PrPdSb2 (P4/nmm): theory against experiment

Volume. Calculations give 24.9 Å³/atom with r²SCAN+rVV10 and 25.33 Å³/atom with r²SCAN. In the lab it is 24.59 Å³/atom (diffraction).